DFT results

Crystal, Symmetry, Case, Functional, Remark, Average volume per atom [Å^3/atom], experimental value
Ga2PAs, P-4m2, -, GFN1-xTB (tight binding), -, 23, -
AsTe3, R3m, -, PET-OMat-S (machine-learned potential), -, 29, -
CsYCdSe3, Cmcm, +1% biaxial strain in the (010) plane, PET-OMAD-S (machine-learned potential), -, 31, "unstrained CsYCdSe3 (Cmcm): volume 30.91 Å³/atom (153 K, diffraction)"
Cu, Fm-3m, +1.6% biaxial strain in the (001) plane, DFT (PBEsol), -, 11, "unstrained Cu (Fm-3m): volume 11.49 Å³/atom (180 K, diffraction)"
Hg2SSe, P3m1, -3% biaxial strain in the (0001) plane, WC, -, 27, -
Na3As-type Na3P, -, -, PET-OMAD-S (machine-learned potential), -, 23, "volume 23.32 Å³/atom (165 K, diffraction)"
L10 FeNi, P4/mmm, -1.5% strain applied along the [001] axis, DFT (PBE), -, 11, unstrained FeNi (P4/mmm): volume 11.49 Å³/atom (diffraction)
ordered Sc0.8In0.2N, R-3m, -, PET-MAD-S 1.6+D3(BJ) (machine-learned potential), -, 11, -
C3Ge3Si4Ta2, P3m1, -, optB88-vdW, -, 15, -
Na2Au2PbGe, Cm, +1.5% biaxial strain in the (001) plane, PET-OMAD-S (machine-learned potential), -, 23, -
ordered In0.5Al0.5Sb, Cm, -, DFT (PBEsol), -, 25, -
PtSiZr, F-43m, (001) plane strained biaxially by -0.5%, DFT (PBE), -, 19, "unstrained PtSiZr (Pnma): volume 16.17 Å³/atom (295 K, diffraction)"
Ti6AlN7, C2/m, -, GFN1-xTB (tight binding), -, 9, -
ordered AlTa0.5Nb0.5O4, C2, -, MACE-MPA-0 (machine-learned potential), doubtful, 10, -
rutile TiO2, P42/mnm, -, DFT (r2SCAN), -, 10, volume 10.41 Å³/atom (diffraction)
zinc-blende GaN, F-43m, at 8 GPa, DFT (PBE), -, 11, GaN (P63mc) at ambient pressure: volume 11.52 Å³/atom (diffraction)